Compound, Symmetry, System, Functional, Computed minimum vertical band gap [eV], measured
zinc-blende ZnSe, "F-43m, No. 216", under biaxial strain of -2% in the (111) plane, DFT (PBE), 1.170, unstrained ZnSe (F-43m): band gap = 2.82 eV
MgGeN₂, "R-3m, No. 166", -, mBJ, 4.185, "MgGeN2 (Pna21): band gap = 4.28 eV (film, optical transmittance)"
T2-MgAl₂C₂, -, -, PBE0@PBE, 4.552, -
fluorite-type SrF₂, -, under 20 GPa pressure, HSE06+D3(BJ), 10.32, -
wurtzite MgSe, P63mc, -, PW91, 2.649, "MgSe (zinc blende, F-43m): band gap = 4.05 eV (300 K)"
ordered Sc₀.₅Al₀.₅N, "R-3m, No. 166", under biaxial strain of +1.6% in the (0001) plane, DFT-LDA, 2.454, -
HgF₂, "Fm-3m, No. 225", uniaxial strain ε = -0.8% along [111], PBE+D3(BJ), 1.264, -
PbS, "Fm-3m, No. 225", using the PbSe cell parameters, DFT (r2SCAN), 1.009, "unstrained PbS (rocksalt, Fm-3m): smallest direct gap = 0.41 eV (300 K, direct)"
carobbiite (KF), -, under 5 GPa pressure, DFT (PBEsol), 6.801, "KF (rocksalt, Fm-3m) at ambient pressure: band gap = 10.7 eV"
TiSiC₂, "R3m, No. 160", -, GW (G₀W₀@PBE), 1.936, -
delafossite AgInO₂, -, under 20 GPa pressure, revTPSS, 1.385, "AgInO2 (3-layer polytype, R-3m) at ambient pressure: smallest direct gap = 3.0 eV (powder, diffuse reflectance)"
cubic KTaO₃, -, -, GLLB-SC, 4.973, "smallest direct gap = 4.35 eV (single crystal, spectroscopic ellipsometry)"
rhombohedral GeTe, -, under biaxial strain of -1.6% in the (0001) plane, DFT (PBEsol), 0.436, -
Li₂CaPbO₄, "I-42m, No. 121", -, HSE06@PBE, 3.127, -
rosiaite-type PbSb₂O₆, -, -, DFT (r2SCAN), 2.805, -
BAlN₂, "P-4m2, No. 115", -, hybrid DFT (HSE06), 4.403, -
CdZn₂S₂Te, "P3m1, No. 156", -, DFT (r2SCAN), 0.720, -
GaBP₂, "P3m1, No. 156", -, MS2, 1.499, -
zinc-blende AlP, -, uniaxial strain ε = +2.4% along [001], GW (G₀W₀@PBE), 4.080, unstrained AlP (F-43m): smallest direct gap = 3.6 eV (298 K)
K₂SrC₂O₆, "R-3m, No. 166", -, DFT-LDA, 3.668, -
Ba₂CuO₂Cl, "R-3m, No. 166", uniaxial strain ε = +1.5% along [0001], hybrid DFT (HSE06), 3.986, -
beta-Ga2O3, C2/m, -, LAK, 3.261, "smallest direct gap = 4.9 eV (β, ARPES)"
B4 ZnO, -, under 7.5 GPa pressure, GW (G₀W₀@PBE), 1.925, ZnO (P63mc) at ambient pressure: band gap = 3.25 eV
InAl₂As₂Sb, "I-4m2, No. 119", using the GaAl₂As₂Sb cell parameters, WC, 0.849, -